First-principles data

KTaTe2 [P-6m2, no. 187] by HSE06+D3 → calculated Eg 1.01 eV
Bi2ClCsF6 [P-3m1, no. 164] by r2SCAN, of the electrons alone, at long wavelengths → birefringence 0.066, refractive index (RI) 1.806
Li2PtSi [P4/nmm, no. 129] by r2SCAN, for the best-conducting or the mean polarisation (remark: above a zero of ε1 at 2.50 eV that is too damped to count) → lowest plasmon energy (best-conducting or mean polarization) 18.28 eV
Cu4KSe3 [P4/mmm, no. 123] by anisotropic Eliashberg theory in r2SCAN → superconducting transition temperature from anisotropic Eliashberg theory with the r2SCAN functional 0.0 K
B4C3Re2W3 [P3m1, no. 156] by DFT (r2SCAN) → volumetric mass density 14.23 g cm⁻³, E_hull (compound itself excluded from the hull) 44 meV atom⁻¹, cohesive energy Ec 7.49 eV per atom, DOS at the Fermi level 0.22 per eV per atom
tantalum diantimonide [C2/m, no. 12] by DFT (r2SCAN) → magnetization M 0.00 μB/atom
KHg2 [Imma] by DFT (r2SCAN) → volumetric mass density 7.68 g cm⁻³, E_hull (compound itself excluded from the hull) -15 meV atom⁻¹, cohesive energy Ec 0.89 eV per atom, DOS at the Fermi level 0.54 per eV per atom; vs measured: density 7.95 g/cm³ (α, KHg2 type, orthorhombic)
Cs2KS10Sc3Zr2 [Cm, no. 8] by r2SCAN+rVV10 (remark: without LO-TO splitting) → ω_max(Γ) 350 cm-1
magnesium metastannate [R3c, no. 161] by a calculation of effective masses (r2SCAN on HSE06's structure, without spin-orbit coupling) → mean hole effective mass mh* 2.96 mₑ, electron DOS mass 0.33 mₑ, electron effective mass in the lightest direction 0.32 mₑ, maximum directional electron effective mass 0.34 mₑ, energy separation to the next conduction band at the CBM 4.02 eV, hole DOS mass 9.31 mₑ
sodium gallate [I-42d, no. 122] by DFT (r2SCAN) → electron DOS mass 0.367 mₑ, electron effective mass in the lightest direction 0.349 mₑ, maximum directional electron effective mass 0.386 mₑ, energy separation to the next conduction band at the CBM 4.50 eV, hole DOS mass 1.871 mₑ, hole effective mass in the lightest direction 1.156 mₑ
PdTl2 [I4/mcm, no. 140] by r2SCAN+rVV10 → cell volume per atom 22.0 Å3/atom; vs measured: volume 21.58 Å³/atom (diffraction)
germanium dichloride [P4_122, no. 91] by rev-vdW-DF2 → cell volume per atom 27.8 Å3/atom
NiSi2Sr [Cmcm, no. 63] by r2SCAN, from the optical spectrum → conduction-electron plasma energy 4.68 eV
B2 AgSc [Pm-3m, no. 221] by r2SCAN+rVV10 → calculated Eg 0.00 eV
LiSb2Te [P-3m1] by DFT (r2SCAN) → width of the transparency window above the lowest plasmon 0.00 eV, hyperbolic bandwidth 0.00 eV, chroma C* 1, CIELAB lightness 96, redness (a*) 0.00, b* 1
ScMnRh2 [Fm-3m] by DFT (r2SCAN) → volumetric mass density 8.34 g cm⁻³, cohesive energy Ec 5.32 eV per atom, DOS at the Fermi level 0.558 per eV per atom
CsI3Zr [P6_3/mmc, no. 194] by r2SCAN+rVV10 → cell volume per atom 39.3 Å3/atom
fluorite-type platinum dialuminide by r2SCAN+rVV10 → volumetric mass density 8.10 g cm⁻³, E_hull (compound itself excluded from the hull) -19 meV atom⁻¹, cohesive energy Ec 5.46 eV per atom, DOS at the Fermi level 0.38 per eV per atom; vs measured: density 7.963 g/cm³ (X-ray)
B2O12W3 [P2, no. 3] by DFT (r2SCAN) → volumetric mass density 5.10 g cm⁻³, cohesive energy Ec 6.48 eV per atom
sphene (calcium titanium silicate) [C2/c, no. 15] by hybrid DFT (HSE06) → calculated Eg^dir 4.80 eV
Ca4IrN3 [P2_1/m, no. 11] by DFT-PBEsol → ωp,max/ωp,mid 19.5
Ca2MoN3 [P-1, no. 2] by r2SCAN+rVV10 → cell volume per atom 14.9 Å3/atom
InNa2Sn [P-3m1, no. 164] by r2SCAN+rVV10 → calculated Eg 0.00 eV
Sr2MgAl3 [R-3m] by DFT (r2SCAN) → ΔEf -0.22 eV per atom
Ga2Li2PdZn [P-3m1, no. 164] by PBEsol, Reuss's bound at 300 K → PBEsol Reuss bulk modulus KR at 300 K 67.1 GPa
GaMg4NaP4 [C2/m, no. 12], gap: HSE06, wavelength: 589, thickness: 500 by r2SCAN with independent particles and HSE06's gap, at long wavelengths → index of refraction n(λ → ∞) at the independent-particle level 2.78, IPA birefringence Δn(0) in the static limit 0.092
As2Ga2Sn [Imm2, no. 44] by DFT (r2SCAN) → magnetization M 0.00 μB/atom
Cr3AlSi5 [C2] by DFT (r2SCAN) → magnetization M 0.11 μB/atom
sodium zirconate [C2/m, no. 12] by r2SCAN+rVV10 → maximum eigenvalue of the hole effective-mass tensor 6.01 mₑ, splitting between the top two valence bands at the VBM 0.11 eV, minimum interband spacing to the next-higher band over near-edge electron states 0.53 eV, smallest energy separation to the next band among states near the valence band maximum 0.00 eV
F4N2SrTh2 [I4/mmm, no. 139] by hybrid DFT (HSE06) → calculated Eg 4.00 eV
CaNa5SbSn [R3m, no. 160] by r2SCAN+rVV10 → calculated Eg^dir 0.59 eV
Bi2(IO3)3(IO4) [P212121] by DFT (r2SCAN) → dh 0.0 pC/N, maximum shear piezoelectric coefficient 12.8 pC/N, maximum thickness-shear mode (TSM) coupling k² 0.9 %